Sr2La2Ag2Se3S3 (Cm) / PBEsol+D3(BJ) (remark: doubtful) / reciprocal of the direction-averaged inverse hole effective mass: 0.519 m_e
ordered ZrS1.25Te0.75 (P3m1) / rVV10 / density ρ: 4.780 g cm⁻³ / average nearest-neighbor distance: 2.704 Å / lattice parameter along the a axis: 3.802 Å / cell parameter along the c axis: 25.19 Å / mean distance between the zirconium site and the 6 closest atoms: 2.722 Å
Mg2LaZn4 (I4/mmm) / r2SCAN+rVV10+SOC / computed bandgap energy: 0.00 eV
w-BN (P63mc), +0.5% biaxial strain in the (11-20) plane / PET-OMat-S (machine-learned potential) / V/N: 6.0 Å^3/atom; vs experimental value: unstrained BN (F-43m): volume = 5.91 Å³/atom (diffraction)
KIrS2 (R-3m) / GGA-PBEsol / Debye temperature (elastic): 323.2 K
HgZnSn2Bi4 (I-4) / PBEsol+D3(BJ) / DOS within ~0.2 eV of E_F: 0.147 states/eV per atom
Ru (R-3m) / r²SCAN / electron-phonon resistivity at 300 K: 11.7 μΩ·cm; vs experimental value: Ru (P63/mmc): resistivity = 7.1 μΩ cm (polycrystal, 273 K, handbook value)
PtS (P42/mmc) / PET-OMat-S (machine-learned potential) / V/N: 19.0 Å^3/atom; vs experimental value: volume = 18.36 Å³/atom (diffraction)
Mg3Cu4S5Se2 (R3m) / r²SCAN / density ρ: 3.762 g cm⁻³ / average nearest-neighbor distance: 2.335 Å / lattice parameter along the a axis: 3.831 Å / cell parameter along the c axis: 67.23 Å / mean distance between the copper site and the 4 closest atoms: 2.302 Å
BaSr2Ca2Mg (I-4m2) / GGA-PBEsol / DOS within ~0.4 eV of E_F: 1.317 states/eV per atom / G_H: 8.03 GPa / isotropic Young's modulus in the Voigt–Reuss–Hill (VRH) scheme: 20.42 GPa / highest zone-center phonon frequency of the computed cell: 180.2 cm-1 / energy of mixing ΔE_mix (reference states: BaCa4Mg and BaSr4Mg, both in space group P4/mmm): 7.636 meV atom⁻¹ / Hill-averaged Poisson ratio: 0.272
CuZn2GaTe4 (I-42m), +0.8% biaxial strain in the (100) plane / r²SCAN / total energy per atom referenced to zero strain: 0.799 meV atom⁻¹ / average in-plane stress (tensile positive): 0.563 GPa
CdInAsS (R3m) / HSE / V/N: 27.1 Å^3/atom
SrCaPt3Zn (R3m) / LDA / V/N: 18.2 Å^3/atom
SrScAg5 (I-4m2) / HSE (remark: without LO-TO splitting) / ω_max(Γ): 216 cm-1
Li2Tl2STe3 (C2), -0.5% biaxial strain in the (001) plane / HSE / d_max from Tl to its first coordination shell: 2.851 Å / (001) out-of-plane strain: 0.531 %
Y2ScRh3Ni3In3 (Imm2), +1% biaxial strain in the (010) plane, other dimensions held / optB88-vdW / DOS within ~0.4 eV of E_F: 0.677 states/eV per atom
Sn2AsTe (R-3m) / HSE (remark: doubtful: it includes the strain energy of another functional's geometry) / formation enthalpy: -0.10 eV atom⁻¹
BaPdHgIn (R3m) / AM05 / V/N: 28.1 Å^3/atom
PdInSn (Cmmm) / optB86b-vdW / DOS within ~0.2 eV of E_F: 0.371 states/eV per atom
TiFeO3 (Amm2) / HSE / maximum spin magnetic moment on a single atom: 3.515 μB; vs experimental value: TiFeO3 (R-3): ordered moment = 4 μB (for Fe, approximate, neutron diffraction)
LiBeSb (F-43m) / PBEsol on HSE06 bands with spin–orbit coupling / directionally averaged electron mobility at 300 K: 290.9 cm²/(V s) / one-third of the trace of the hole mobility tensor at 300 K: 518.5 cm²/(V s)
Ti3Nb3Pt2 (Pmm2) / r2SCAN+D3(BJ)-ATM / V/N: 16.4 Å^3/atom
27R-SiC (R3m), +3% uniaxial strain along [1-100], other dimensions held / r²SCAN / lowest ω_opt(Γ) (< 0 if imaginary): 101.8 cm-1
RbHgBiBr3Cl3 (P1) / LAK / computed bandgap energy: 3.21 eV